Calculated properties

1. orthorhombic Sc2AlSi2 [Immm, no. 71], neutral point defect V_Si, simulation box of 40 atoms: HSE06 mean density of states in a window of roughly ±0.4 eV centred on EF 0.360 states/eV per atom
2. inverse perovskite Ba3SiO, (001) surface, film thickness 11.1 Å: SG4 calculated energy gap 0.22 eV [experiment: bulk Ba3SiO (orthorhombic inverse perovskite, Pnma): band gap 0.62 eV (ceramic, 300 K, diffuse reflectance)]
3. orthorhombic LaCoO3 (lanthanum cobalt oxide) [Pnma, no. 62]: MACE-MPA-0 (machine-learned potential) average volume per atom 12.0 Å^3/atom [experiment: LaCoO3 (Pm-3m): volume 11.15 Å³/atom (diffraction)]
4. tetragonal ordered SrZn2In0.5Al1.5 [P-4m2, no. 115], neutral point defect Al_i, simulation box of 30 atoms: r2SCAN+SOC mean density of states in a window of roughly ±0.4 eV centred on EF 0.304 states/eV per atom
5. Hf3PtAl3Ge2 [P-62m], (10-10) surface, 5.9 Å film: SG4 mean density of states in a window of roughly ±0.2 eV centred on EF 0.625 states/eV per atom
6. rhombohedral Mg5Al9 [R-3m, no. 166], neutral point defect Mg_i, Mg-rich limit, 56-atom supercell: HSE06 (remark: doubtful: it includes the strain energy of another functional's geometry) energy of formation 0.86 eV
7. hexagonal Ir3Rh [P6_3/mmc, no. 194]: BLYP mean density of states in a window of roughly ±0.4 eV centred on EF 1.198 states/eV per atom
8. orthorhombic NbTi3O8 [Pmm2, no. 25], neutral point defect Ti_i, 24-atom simulation cell, with respect to the elemental phases: r2SCAN energy of formation 1.61 eV
9. trigonal Cd2SnS2Se [P3m1, no. 156], (11-20) surface, film thickness 5.9 Å: r2SCAN E_vac − EF 4.46 eV
10. tetragonal WMo6 [I4/mmm, no. 139]: r2SCAN mean density of states in a window of roughly ±0.4 eV centred on EF 0.581 states/eV per atom
11. orthorhombic Mg6Ga5Al [Immm, no. 71], neutral point defect V_Ga (site 1 of 3), simulation box of 36 atoms: r2SCAN mean density of states in a window of roughly ±0.4 eV centred on EF 0.333 states/eV per atom
12. rhombohedral SbP (antimony phosphide) [R3m, no. 160], 2D slab, 5-layer stack: r2SCAN+D3(BJ) cleaving energy 0.73 J/m²
13. monoclinic H2MnPCO6 [C2/m, no. 12]: r2SCAN lattice parameter a 5.989 angstrom, b-axis length 14.99 angstrom, length of lattice vector c 5.515 angstrom
14. monoclinic RuO2 (ruthenium oxide) [C2/m, no. 12], (100) surface, film thickness 20.7 Å: r2SCAN+rVV10 mean density of states in a window of roughly ±0.2 eV centred on EF 0.546 states/eV per atom
15. cubic AlN (aluminum nitride) [Fm-3m, no. 225], point defect Cl_N, 12.5% Cl doping: r2SCAN lattice parameter a 4.216 angstrom, average distance from the dopant site to its 6 nearest neighbors 2.239 angstrom, volume change per atom 13.85 %
16. Mg3ZnSn2O8 [Imm2], neutral O vacancy (next to 2 Mg, 1 Sn and 1 Zn), 28-atom cell, from the pure elements: HSE06 (remark: doubtful: it includes the strain energy of another functional's geometry) energy of formation 4.69 eV
17. orthorhombic LaAuIn [Pnma, no. 62]: PBEsol E_f -0.74 eV/atom
18. monoclinic ordered Cd0.2Hg0.6Zn0.2Te [Cm, no. 8]: mBEEF calculated energy separation between the highest filled and lowest empty states 0.000 eV
19. hexagonal La3CuSiS7 [P6_3, no. 173], point defect As_S (site 3 of 3), 1 out of 28: HSE06 substitutional energy 2.80 eV
20. tetragonal Ti3NbFe2 [P4/mmm, no. 123], (110) surface, film thickness 4.1 Å: PBEsol calculated energy gap 0.00 eV
21. monoclinic Sn5Pb3Se8 [Cm, no. 8]: rev-vdW-DF2 E_f -0.50 eV/atom
22. congolite (iron chlorine boracite), neutral point defect V_B (site 3 of 3), 48-atom simulation cell, with respect to the elemental phases: r2SCAN+rVV10 energy of formation 5.50 eV
23. trigonal Y3AuAl3Si2 [P31m, no. 157], neutral point defect Si_i, 27-atom simulation cell, with respect to the elemental phases: r2SCAN energy of formation 3.13 eV
24. cubic Ce4S5O3 [P-43m, no. 215]: r2SCAN calculated energy gap 0.87 eV